Simulation summary

MACE-MPA-0 (machine-learned potential) run on SiGe (P3m1), ε_biax = +1% in the (0001) plane finished: E_strained − E_unstrained = 2.378 meV atom⁻¹, average in-plane stress (tensile positive) = 1.714 GPa
DFT-PBE run on CoNiGeSi (P2₁), +2.4% strain along [100], no Poisson relaxation finished: theoretical energy gap = 0.0 eV
rev-vdW-DF2 run on Bi3Sb3Se4S2 (P3m1), at 1.5 GPa finished: average volume per atom = 27 Å3/atom
DFT-PBEsol run on NaLaTi₂O₆ (P4/mmm) finished: cell parameter a = 3.855 Å, length of lattice vector c = 7.801 Å, ρ_calc = 5.064 g/cm3, mean nearest-neighbour distance = 2.079 Å, minimum first-shell coordination distance d_min of La = 2.644 Å, longest center-to-vertex distance in the La coordination polyhedron = 2.726 Å
PBE+D3 run on In₃Al₂As₂Sb₃ (R3m) finished: average volume per atom = 31 Å3/atom
PET-OMAD-S (machine-learned potential) run on AuAg2Cu2In7 (P2) finished: average volume per atom = 20 Å3/atom
rev-vdW-DF2 run on HfSi5C5Sn (P3m1) (remark: doubtful) finished: density of states within about 0.4 eV of the Fermi energy = 0.171 states/eV per atom
r2SCAN+rVV10 run on CoGe₂ (P3̄m1), at p = 4 GPa finished: theoretical energy gap = 0.0 eV [experiment: CoGe2 (phase not stated) at ambient pressure: band gap = 0 eV (metallic, no gap)]
GW (G0W0@PBE) run on paraelectric LiNbO3 (R-3c) finished: theoretical energy gap = 3.8 eV [experiment: LiNbO3 (R3c): band gap = 4.0 eV (approximate)]
DFT (r2SCAN) run on MgAuGa (P6̄2m), ε_biax = +2% in the (112̄0) plane finished: average volume per atom = 18 Å3/atom [experiment: unstrained MgAuGa (P-62m): volume = 17.62 Å³/atom (296 K, diffraction)]
DFT-PBEsol run on Ti₇CrN₈ (P3̄m1) finished: total magnetic moment per atom = 0.1 μB per atom
MEAM (force field) run on CoCu (R-3m) finished: G_VRH = 67.05 GPa, VRH-averaged elastic modulus E = 180.7 GPa, relative energy vs. the C2/m polymorph = -29.16 meV atom⁻¹, Poisson's ratio (Voigt–Reuss–Hill average) = 0.347, aggregate compressional wave velocity VP = 5.719 km/s, polycrystalline shear wave velocity = 2.766 km/s